crystal & space group & case & functional & remark & result & lab value \\
\hline
cubic perovskite strontium ferrate(IV) & - & parallel magnetic moments & HSE06 & - & computed energy band gap 0.0 eV & SrFeO3 (Pm-3m): band gap = 0.0 eV (film, ellipsometry) \\
Al2CoMnPt2Ti2 & P-4m2 & - & HISS & - & total magnetic moment per atom 0.2 μB/atom & - \\
Ti2IrPtCu2Al2 & P-4m2 & - & LDA (VWN) & - & electronic density of states near the Fermi level (within about 0.2 eV) 0.638 states/eV per atom & - \\
CaNi4Sb2 & R-3m & - & MACE-MPA-0 (machine-learned potential) & - & softest optical mode frequency at q = 0 (negative if unstable) 16.18 cm^-1 & - \\
Pt6WZn & P4/mmm & - & r²SCAN & - & electronic density of states near the Fermi level (within about 0.2 eV) 0.481 states/eV per atom & - \\
AgAuPd2Sn4 & P-3m1 & [0001] axis strained uniaxially by +0.5% & HSE12 & - & volume 21 Å³ per atom & - \\
AlIn7Sb8 & Pmm2 & [001] axis strained uniaxially by -4.5% & r²SCAN & doubtful: the cells may differ in a second way, such as a distortion that only some of them made, so their differences needn't come from the stated change & mean strain normal to the load axis 1.795 % & - \\
CaINSr & R-3m & - & BEEF-vdW & - & bulk elastic modulus 44 GPa & - \\